First-principles data

KBaHfWO5N [Imm2] by r2SCAN → shear modulus of elasticity 92 GPa, modulus of elasticity 227 GPa
RbAg2NbS4 [I222], (103) surface by r2SCAN+rVV10 → surface formation energy 0.32 J/m2
BeCo2Al6O12 [R-3m] by r2SCAN+U → theoretical density 4.17 g/cm³, energy relative to the most stable decomposition products 8 meV/atom
Au12Ba2Ge7 [P-3] by r2SCAN → computed bandgap energy 0.00 eV
C4Pb3Zr6 [P-6m2] by r2SCAN → shear modulus of elasticity 74 GPa, modulus of elasticity 182 GPa
Mo3Pt2Rh [Pmma] by PBEsol → shear modulus of elasticity 169 GPa, modulus of elasticity 429 GPa
CuAu-ordered GaInSb2, neutral vacant In site, In-rich by r2SCAN+rVV10 → E_f 2.04 eV
B2C3Sc3 [Cmmm] by a learned potential, on slabs that it relaxed and DFT didn't → weighted surface energy ⟨γ⟩ from the Wulff construction (slabs optimised with an ML potential, not with DFT) 1.03 J/m2, area fraction of the dominant facet family in the Wulff shape (MLIP-relaxed slabs, no DFT relaxation) 95 %, flatness of the equilibrium crystal shape from slabs relaxed with a machine-learning potential rather than DFT 1.04, elongation of the Wulff construction from slabs optimized with a machine learning interatomic potential but not with DFT 1.46, sphericity of the equilibrium crystal shape from slabs relaxed with a machine-learning potential rather than DFT 0.84
Al3AsS3 [C222_1], Ge-for-As substitution by the study of a defect (r2SCAN+rVV10, along one configuration coordinate) → room-temperature linewidth of the acceptor emission band 0.41 eV, defect electron-phonon coupling strength (Huang-Rhys S) 13.3
Li2NaSb [Fm-3m] by evGW0 → computed bandgap energy 1.88 eV
Na6O9S2 [Fm-3m] by PBEsol → net magnetic moment μ 0.00 Bohr magnetons per atom
Li2N5Ti4 [P-3m1] by r2SCAN → area-weighted mean surface energy from the Wulff construction 0.68 J/m2, area fraction of the dominant facet family in the Wulff shape 76 %, particle flatness (Wulff model) 6.02, particle elongation (Gibbs–Wulff construction) 1, sphericity of the Wulff shape 0.55, formation energy ΔE_f for a 5 nm crystallite -1.532 eV/atom
Au4C3Ta5 [R-3m] by r2SCAN → net magnetic moment μ 0.00 Bohr magnetons per atom
Cd2HgO4Zn [Pc] by r2SCAN → formation enthalpy -1.05 eV/atom
Ba2La2GeS3 [Pmma] by r2SCAN+rVV10 → shear modulus of elasticity 33 GPa, modulus of elasticity 82 GPa
GdHg30LiS24Se8 [Cm] by HSE06 → computed bandgap energy 0.62 eV
HgSe2Ta4 [I4/mmm] by r2SCAN+rVV10 → formation enthalpy -0.45 eV/atom
As2GeO7 [P-1] by r2SCAN+rVV10 → vertical energy gap from the conduction band edge to the next band up 2.14 eV, smallest separation ΔE_min to the next band for near-edge hole states 0.02 eV, effective hole mass m_h* along the direction of smallest mass 3.24 m0, hole effective mass in the heaviest direction 21.02 m0, abs(E_v↑ − E_v↓) 0.00 eV, energy separation to the next band at the valence band maximum 0.33 eV
Ge3Se4S [C2/m] by r2SCAN+rVV10 → atomic volume 26.6 Å^3/atom
NaYTe2 [R-3m], (10-14) surface by r2SCAN+rVV10 → surface formation energy 0.45 J/m2
K3LiSi4 [P2_13] by the study of doping limits (r2SCAN, against HSE06's band edges) → n-type doping limit below the CBM 0.59 eV
C2NbSc [I4_1/amd] by r2SCAN → net magnetic moment μ 0.00 Bohr magnetons per atom
Cs3CuF12Pb4 [Immm] by DD-RSH-CAM → computed DD-RSH-CAM band gap 5.77 eV
FeHfMn2SiTi [Cmc2_1] by r2SCAN → atomic volume 14.1 Å^3/atom
KS2Sc [R-3m] by r2SCAN → shear modulus of elasticity 35 GPa, modulus of elasticity 86 GPa
Be3Ni8PtSi4 [Pm-3m] by r2SCAN → theoretical density 8.01 g/cm³, energy relative to the most stable decomposition products 117 meV/atom, cohesive energy 5.00 eV/atom, Fermi-level density of states 0.47 per eV per atom
AlGa3N4 [I-42m] by HSE06 → computed minimum direct band gap 3.62 eV, computed band gap with SOC 3.61 eV [experiment: Al0.25Ga0.75N (alloy): optical gap 4.2 eV (film, nanostructure, 10 K, approximate absorption edge, waveguide layer in GaN quantum dot heterostructure, photoluminescence excitation); AlGa3N4 (alloy, P63mc): band gap 3.95 eV (film, 106 nm, 300 K, spectroscopic ellipsometry)]
BaBrO3V [Pnma] by r2SCAN → atomic volume 18.0 Å^3/atom
NaO6RhSi2 [C2/c] by r2SCAN → shear modulus of elasticity 72 GPa, modulus of elasticity 183 GPa
F36Ga8GdIn3 [P3] by r2SCAN → atomic volume 13.5 Å^3/atom
Ca2O7Re2 [Cmc2_1] by r2SCAN → net magnetic moment μ 0.00 Bohr magnetons per atom
Ca7MnO32TaW7 [P1] by r2SCAN+U+rVV10 (remark: the magnetic order is undecided) → net magnetic moment μ 0.08 Bohr magnetons per atom